Calculated properties

Q: What does MACE-MPA-0 (machine-learned potential) give for tetragonal lanthanum antimonide La2Sb (space group I4/mmm)?
A: The energy of formation is -0.92 eV/atom.
When La2Sb (I4/mmm) is measured, the formation enthalpy is -293.8 kJ/mol (300 K, direct-reaction isoperibol calorimetry).